DFT results

formula	space group	case	method	theoretical energy band gap [eV]	measured
CaNi2P2	I4/mmm	+1.2% uniaxial strain along [001]	DFT (PBEsol)	0.00	-
Ta2O5	Cmmm	+1.5% uniaxial strain along [001]	RPBE	2.02	unstrained Ta2O5 (phase not stated): band gap = 3.9 eV
MgZn2O3	Imm2	-	vdW-DF	1.82	MgZn2O3 (alloy, P63mc): band gap = 3.99 eV (film, optical transmission)
CuPt-ordered InGaSb2	-	-2.25% biaxial strain in the (0001) plane	LDA (VWN)	0.00	unstrained Ga0.5In0.5Sb (alloy, F-43m): band gap = 0.34 eV
GeSc2Se2Te2	Imm2	-	r2SCAN meta-GGA	0.63	-
V2Al5	P4/mbm	+0.5% uniaxial strain along [100]	DFT (PBEsol)	0.00	-
MnP-type PdSi	Pnma	-	revPBE	0.00	band gap = 0 eV (B31, a metal, no gap)
ZrPtS2Se2	-	sheet, +3% uniaxial strain along a shortest lattice vector	HSE06@PBE	1.22	-